Computed values

Within GGA-PBE, sphalerite (ZnS) (remark: without LO-TO splitting) is found to have a highest Γ-point phonon frequency of 264 cm^-1. As measured, it has a highest zone-centre phonon of 277 cm⁻¹ (Raman scattering at room temperature).
triclinic NiV₂O₆ (+1% uniaxial strain along [001]) was studied in GGA-PBEsol, where its length of lattice vector a equals 4.730 Å, its b equals 7.041 Å, its unit-cell edge length c equals 8.774 Å, its D_calc equals 4.493 g/cm3, its ⟨d_NN⟩ equals 1.727 Å and its distance from vanadium to the closest atom in its first coordination shell equals 1.626 Å. In experiments on NiV2O6 (P-1), a = 4.791, b = 7.13, c = 8.825 Å (powder X-ray diffraction, on the paper's own axes).
monoclinic Ti₅Mo₂C₃N₄ (Cm) (-1.5% biaxial strain in the (001) plane) was studied in GGA-PBEsol, where its volume per atom equals 9.5 Å3/atom.
Within r²SCAN, monoclinic HfTiN₂ (C2/m) is found to have a D_calc of 9.964 g/cm3, a ⟨d_NN⟩ of 2.170 Å, a length of lattice vector a of 11.79 Å, a b of 3.047 Å, a unit-cell edge length c of 5.259 Å and an angle β between the conventional lattice vectors a and c of 116.2 °.
Within GGA-PBE, monoclinic Sn₅Ge₃Si₂ (Cm) (-0.5% biaxial strain in the (001) plane) is found to have a maximum first-shell Sn–neighbour separation r_max of 2.862 Å and a strain perpendicular to the (001) plane of 0.347 %.
Within GGA-PBEsol, tetragonal ScInN₂ (P4/mmm) is found to have a CBM effective mass of 0.11 m₀.
delafossite CuInO₂ (R3̄m) (+0.8% biaxial strain in the (10-10) plane) was studied in GGA-PBE, where its strain energy E_s equals 1.275 meV/atom and its mean in-plane stress (negative in compression) equals 1.927 GPa.
rhombohedral ZrTiNb₂N₄ (R3m) (+2% biaxial strain in the (0001) plane, other dimensions held) was studied in optB86b-vdW, where its calculated electronic band gap equals 0.00 eV.
Within GGA-PBEsol, SnSi7C8 (Cm) (+1.5% shear strain between [001] and [010]) is found to have a calculated direct gap E_g,dir of 1.550 eV.
Within GGA-PBE, monoclinic MgCd₇Se₃Te₅ (Cm) (+0.5% uniaxial strain along [010]) is found to have a volume per atom of 33.5 Å3/atom.
monoclinic Se (C2/m) was studied in GGA-PBE (remark: doubtful: it includes the strain energy of another functional's geometry), where its energy per atom referenced to the P3221 structure equals 140.2 meV/atom.
Within GGA-PBEsol, Ba2CaTeO6 (I4/m) (remark: without LO-TO splitting) is found to have a highest Γ-point phonon frequency of 731 cm^-1. Experimentally, Ba2CaTeO6 (Fm-3m) has a highest zone-centre phonon of 748 cm⁻¹ (powder, Raman).
Within LDA, hexagonal WCrO₆ (P6/mmm) is found to have a D_calc of 5.045 g/cm3, a ⟨d_NN⟩ of 1.825 Å, a length of lattice vector a of 7.182 Å, a unit-cell edge length c of 7.335 Å and a ⟨d_NN⟩ (Cr site, 6-fold coordination) of 1.816 Å.
Within GGA-PBEsol, As2O5 (Fdd2) (+2.4% biaxial strain in the (100) plane, other dimensions held) (remark: doubtful) is found to have a hole eff. mass (directional harmonic avg.) of 8.820 m₀.
Within LAK, hexagonal Sn₂CGe (P6₃mc) (remark: doubtful: it includes the strain energy of another functional's geometry) is found to have an E_f of 0.70 eV atom⁻¹.
cubic YGe₂TaO₆ (Fm3̄m) (on the lattice of ScGe2TaO6) was studied in LDA, where its ⟨d_NN⟩ equals 2.089 Å and its ⟨d_NN⟩ (Y site, 6-fold coordination) equals 2.051 Å.
orthorhombic LaGe (Pnma) was studied in r²SCAN+rVV10 (remark: doubtful: it includes the strain energy of another functional's geometry), where its E_f equals -0.95 eV atom⁻¹.
Within AM05, L12 Cu₃Ag is found to have a softest optical mode frequency at q = 0 (negative if unstable) of 151.0 cm^-1.
Hf2NbMoN4 (P-6m2) (-0.5% biaxial strain in the (0001) plane) was studied in PET-OMAD-S (machine-learned potential), where its strain energy E_s equals 0.788 meV/atom and its mean in-plane stress (negative in compression) equals -2.392 GPa.
SiGe (P-3m1) was studied in revPBE (remark: without LO-TO splitting), where its highest Γ-point phonon frequency equals 460 cm^-1. In experiments on Si0.5Ge0.5 (diamond-type random alloy, Fd-3m), the highest zone-centre phonon is 490 cm⁻¹ (film, 300 K, Raman scattering).
Within LDA, NiAs-type NbS (P63/mmc) is found to have an electronic density of states near the Fermi level (within about 0.2 eV) of 1.173 states/eV per atom and an avg. Fermi velocity v_F of 2.892 10⁵ m/s.
Within GGA-PBE, trigonal Ag₂CeAs₂ (P3̄m1) (-1.5% biaxial strain in the (10-10) plane) is found to have a volume per atom of 22.0 Å3/atom.
Within PET-OMAD-S (machine-learned potential), rhombohedral Mg₂Sn₂As₃ (R3m) (-1% biaxial strain in the (10-10) plane) is found to have a strain energy E_s of 1.062 meV/atom and a mean in-plane stress (negative in compression) of -0.699 GPa.
Within GGA-PBEsol, trigonal MgPbSSe (P3m1) (on the lattice of MgCdSSe) is found to have a softest optical mode frequency at q = 0 (negative if unstable) of -30.13 cm^-1.